{"formula": "ordered In0.25Ga0.75As0.25Sb0.75", "sg": "R3m, No. 160", "xc": "PBE", "volume [Å³ per atom]": 29.8}
{"formula": "lanthanum scandium aluminum oxide La2ScAlO6", "sg": "I4/m, No. 87", "case": "-2% strain applied along the [100] axis", "xc": "MACE-MPA-0 (machine-learned potential)", "volume [Å³ per atom]": 12.1}
{"formula": "Al3PAs2", "sg": "P3m1, No. 156", "case": "pressurized to 4 GPa", "xc": "GFN1-xTB (tight binding)", "volume [Å³ per atom]": 20.4}
{"formula": "NbP", "sg": "Fm-3m", "xc": "PBEsol", "volume [Å³ per atom]": 15.8}
{"formula": "Pb2ScNbO6", "sg": "Amm2", "xc": "AM05", "volume [Å³ per atom]": 13.8}
{"formula": "PbSi4C5", "sg": "R3m", "case": "-3.6% biaxial strain in the (0001) plane", "xc": "PET-OMat-S (machine-learned potential)", "volume [Å³ per atom]": 11.2}
{"formula": "chalcopyrite magnesium silicon nitride", "sg": "I-42d, No. 122", "case": "biaxial ε∥ = -1.2%, (001) plane", "xc": "r²SCAN+D4", "volume [Å³ per atom]": 10.4}
{"formula": "α-cesium lead iodide", "sg": "Pm-3m, No. 221", "case": "pressurized to 2 GPa", "xc": "LDA", "volume [Å³ per atom]": 43.5, "experiment": "CsPbI3 (Pnma) at ambient pressure: volume = 44.39 Å³/atom (293 K, diffraction)"}
{"formula": "potassium hexabromostannate", "sg": "P21/c, No. 14", "case": "biaxial ε∥ = -1.5%, (001) plane", "xc": "r2SCAN", "volume [Å³ per atom]": 33.2}
{"formula": "ordered ZnGeAs0.5P1.5", "sg": "C2, No. 5", "case": "pressurized to 1.5 GPa", "xc": "PBE", "volume [Å³ per atom]": 20.7}
{"formula": "PtV2P2Br2", "sg": "C2/m, No. 12", "case": "+1% strain applied along the [100] axis", "xc": "SevenNet-l3i5 (machine-learned potential)", "volume [Å³ per atom]": 19.6}
{"formula": "zinc telluride", "xc": "PBE", "volume [Å³ per atom]": 29.5, "experiment": "volume = 28.22 Å³/atom (diffraction)"}